We ran rev-vdW-DF2 on ScGe2SbTe5 (No. 156) (biaxially strained by +0.75% in the (0001) plane) and found that its unit-cell edge length a is 4.246 angstrom, its c-axis lattice parameter is 16.96 angstrom, its density is 5.958 g/cm^3, its average nearest-neighbor distance ⟨dNN⟩ is 2.939 angstrom, its shortest Ge nearest-neighbour distance is 2.916 angstrom and its longest Ge–X distance (X = first-shell neighbor) is 3.109 angstrom.

We ran DFT-PBE on ordered Sc0.8Al0.2N (No. 12) (biaxially strained by -1% in the (010) plane) and found that its unit-cell edge length a is 10.30 angstrom, its unit-cell parameter b is 3.154 angstrom, its c-axis lattice parameter is 7.615 angstrom, its density is 4.256 g/cm^3, its average nearest-neighbor distance ⟨dNN⟩ is 2.175 angstrom and its shortest Sc nearest-neighbour distance is 2.193 angstrom.

When ordered Ga0.5Al0.5N (No. 166) is calculated with DFT-PBEsol, the unit-cell edge length a is 2.925 angstrom, the c-axis lattice parameter is 14.33 angstrom, the density is 5.849 g/cm^3, the average nearest-neighbor distance ⟨dNN⟩ is 2.055 angstrom, the shortest N nearest-neighbour distance is 2.040 angstrom and the longest N–X distance (X = first-shell neighbor) is 2.098 angstrom.

We ran DFT-PBEsol on ScInN2 (P3m1) and found that its unit-cell edge length a is 3.536 angstrom, its c-axis lattice parameter is 5.460 angstrom, its density is 5.274 g/cm^3, its average nearest-neighbor distance ⟨dNN⟩ is 2.111 angstrom, its shortest N nearest-neighbour distance is 2.094 angstrom and its longest N–X distance (X = first-shell neighbor) is 2.179 angstrom.

We ran DFT-PBEsol on PtNiGe2 (No. 31) (uniaxial [010] strain of -1%) and found that its unit-cell edge length a is 3.631 angstrom, its unit-cell parameter b is 5.440 angstrom, its c-axis lattice parameter is 5.950 angstrom, its density is 11.28 g/cm^3, its average nearest-neighbor distance ⟨dNN⟩ is 2.416 angstrom and its shortest Pt nearest-neighbour distance is 2.403 angstrom.

We ran rev-vdW-DF2 on ordered Si1.5Ge0.5C (No. 156) (pressure: 1.5 GPa) and found that its unit-cell edge length a is 3.020 angstrom, its c-axis lattice parameter is 20.79 angstrom, its density is 3.661 g/cm^3, its average nearest-neighbor distance ⟨dNN⟩ is 1.975 angstrom, its shortest Ge nearest-neighbour distance is 2.492 angstrom and its longest Ge–X distance (X = first-shell neighbor) is 2.531 angstrom.

When MgZn3O4 (P3m1) (at 12 GPa) is calculated with DFT-PBEsol, the unit-cell edge length a is 3.180 angstrom, the c-axis lattice parameter is 20.13 angstrom, the density is 5.358 g/cm^3, the average nearest-neighbor distance ⟨dNN⟩ is 1.925 angstrom, the shortest Mg nearest-neighbour distance is 1.910 angstrom and the longest Mg–X distance (X = first-shell neighbor) is 1.931 angstrom.

When Bi5SbSe2Te7 (No. 156) is calculated with r2SCAN+D3(BJ), the unit-cell edge length a is 4.318 angstrom, the c-axis lattice parameter is 30.84 angstrom, the density is 7.396 g/cm^3 and the average nearest-neighbor distance ⟨dNN⟩ is 3.043 angstrom.

We ran DFT-r2SCAN on ordered Si0.5Sn0.5 (No. 8) and found that its unit-cell edge length a is 14.04 angstrom, its unit-cell parameter b is 4.208 angstrom, its c-axis lattice parameter is 6.020 angstrom, its density is 4.538 g/cm^3, its average nearest-neighbor distance ⟨dNN⟩ is 2.492 angstrom and its β (conventional cell) is 115.0 degrees.

When Nd2Fe15Co2 (No. 166) is calculated with DFT-PBE, the unit-cell edge length a is 8.536 angstrom and the c-axis lattice parameter is 12.51 angstrom. Measurements on it find a = 8.56, c = 12.507 Å (Th2Zn17 type, XRD Rietveld refinement).

When NbBr4 (niobium(IV) bromide) (No. 12) (biaxially strained by +1.5% in the (100) plane) is calculated with r2SCAN+D3(BJ), the unit-cell edge length a is 12.39 angstrom, the unit-cell parameter b is 7.270 angstrom, the c-axis lattice parameter is 8.800 angstrom, the density is 4.683 g/cm^3, the average nearest-neighbor distance ⟨dNN⟩ is 2.536 angstrom and the shortest Br nearest-neighbour distance is 2.466 angstrom. Experiment gives NbBr4 (C2/m) b = 7.182 Å (298 K, powder X-ray diffraction, on the paper's own axes). Experiment gives unstrained NbBr4 (orthorhombic) a density of 4.77 g/cm³ (X-ray density).

When Ir3CuAl12 (No. 25) (pressure: 5 GPa) is calculated with DFT-r2SCAN, the unit-cell edge length a is 4.331 angstrom, the unit-cell parameter b is 7.616 angstrom, the c-axis lattice parameter is 7.146 angstrom, the density is 6.791 g/cm^3, the average nearest-neighbor distance ⟨dNN⟩ is 2.460 angstrom and the shortest Cu nearest-neighbour distance is 2.376 angstrom.

We ran PBE+U on Mn6FeO8 (C2/m) and found that its unit-cell edge length a is 9.568 angstrom, its unit-cell parameter b is 9.423 angstrom, its c-axis lattice parameter is 6.790 angstrom and its β (conventional cell) is 134.4 degrees.

When ordered Mg0.5Zn0.5O (No. 156) (uniaxial [0001] strain of +1.2%) is calculated with DFT-PBE, the unit-cell edge length a is 3.288 angstrom, the c-axis lattice parameter is 5.270 angstrom, the density is 4.095 g/cm^3, the average nearest-neighbor distance ⟨dNN⟩ is 1.998 angstrom, the shortest Mg nearest-neighbour distance is 1.986 angstrom and the longest Mg–X distance (X = first-shell neighbor) is 2.008 angstrom.

When GeSi3C3Sn (No. 160) (uniaxial [1-100] strain of +1%) is calculated with DFT-PBEsol, the unit-cell edge length a is 3.358 angstrom, the c-axis lattice parameter is 34.47 angstrom, the density is 4.640 g/cm^3, the average nearest-neighbor distance ⟨dNN⟩ is 1.982 angstrom, the shortest Sn nearest-neighbour distance is 2.105 angstrom and the longest Sn–X distance (X = first-shell neighbor) is 2.228 angstrom.

We ran DFT-PBEsol on face-centered cubic metallic rhodium (pressure: 6 GPa) and found that its unit-cell edge length a is 3.759 angstrom, its density is 12.87 g/cm^3, its average nearest-neighbor distance ⟨dNN⟩ is 2.658 angstrom, its shortest Rh nearest-neighbour distance is 2.658 angstrom, its longest Rh–X distance (X = first-shell neighbor) is 2.658 angstrom and its dilatation ΔV/V is -1.907 %. When Rh (cubic close packed, Fm-3m) at ambient pressure is measured, a = 3.8 Å (electrolytically deposited). When Rh (fcc, Fm-3m) at ambient pressure is measured, the density is 12.4 g/cm³ (298 K).

When ordered RuGe0.75Si0.25 (No. 146) (biaxially strained by +1% in the (0001) plane) is calculated with DFT-r2SCAN, the unit-cell edge length a is 6.917 angstrom, the c-axis lattice parameter is 8.232 angstrom, the density is 9.497 g/cm^3, the average nearest-neighbor distance ⟨dNN⟩ is 2.424 angstrom, the shortest Ru nearest-neighbour distance is 2.393 angstrom and the longest Ru–X distance (X = first-shell neighbor) is 3.008 angstrom.

When macedonite (lead titanium oxide) (biaxially strained by -0.8% in the (110) plane) is calculated with DFT-PBEsol, the unit-cell edge length a is 3.855 angstrom, the density is 8.019 g/cm^3, the average nearest-neighbor distance ⟨dNN⟩ is 1.991 angstrom, the shortest O nearest-neighbour distance is 1.769 angstrom, the longest O–X distance (X = first-shell neighbor) is 1.961 angstrom and the strain perpendicular to the (110) plane is 0.446 %. Experimentally, unstrained PbTiO3 (P4mm) has a density of 7.78 g/cm³ (ceramic). Experimentally, unstrained PbTiO3 (tetragonal perovskite, P4mm) has a = 3.897 Å (ceramic, X-ray diffraction).

When BaCl2 (Pnma) is calculated with DFT-PBEsol, the unit-cell edge length a is 7.762 angstrom, the unit-cell parameter b is 4.675 angstrom, the c-axis lattice parameter is 9.331 angstrom, the density is 4.085 g/cm^3, the average nearest-neighbor distance ⟨dNN⟩ is 3.079 angstrom and the shortest Ba nearest-neighbour distance is 3.030 angstrom. In the lab, it shows a = 7.878, b = 4.731, c = 9.415 Å (diffraction, on the paper's own axes) and a density of 3.9 g/cm³ (298 K).

We ran DFT-PBEsol on ordered Ge0.5Si5.5C (No. 160) (biaxially strained by +2.4% in the (0001) plane) and found that its unit-cell edge length a is 3.719 angstrom, its c-axis lattice parameter is 62.89 angstrom, its density is 2.683 g/cm^3, its average nearest-neighbor distance ⟨dNN⟩ is 2.184 angstrom, its shortest Ge nearest-neighbour distance is 2.326 angstrom and its longest Ge–X distance (X = first-shell neighbor) is 2.378 angstrom.

When c-indium sesquioxide is calculated with DFT-PBE, the unit-cell edge length a is 10.30 angstrom, the density is 6.755 g/cm^3 and the average nearest-neighbor distance ⟨dNN⟩ is 2.170 angstrom. When it is measured, a = 10.14 Å (cubic) and the density is 7.18 g/cm³ (bcc).

We ran DFT-PBE on TaNbCo6 (P-6m2) and found that its unit-cell edge length a is 5.163 angstrom, its c-axis lattice parameter is 4.145 angstrom, its density is 10.89 g/cm^3, its average nearest-neighbor distance ⟨dNN⟩ is 2.481 angstrom, its shortest Ta nearest-neighbour distance is 2.583 angstrom and its longest Ta–X distance (X = first-shell neighbor) is 2.600 angstrom.

We ran DFT-PBEsol on SrZn2Sb2 (No. 164) (pressure: 4 GPa) and found that its unit-cell edge length a is 4.389 angstrom, its c-axis lattice parameter is 7.380 angstrom, its density is 6.230 g/cm^3, its average nearest-neighbor distance ⟨dNN⟩ is 2.751 angstrom, its shortest Sr nearest-neighbour distance is 3.206 angstrom and its longest Sr–X distance (X = first-shell neighbor) is 3.206 angstrom. In experiments on SrZn2Sb2 (P-3m1) at ambient pressure, a = 4.503, c = 7.721 Å (polycrystal).

We ran DFT-PBEsol on ordered Ga0.6Al0.4Sb (No. 44) and found that its unit-cell edge length a is 4.354 angstrom, its unit-cell parameter b is 21.69 angstrom, its c-axis lattice parameter is 6.116 angstrom, its density is 5.013 g/cm^3 and its average nearest-neighbor distance ⟨dNN⟩ is 2.652 angstrom.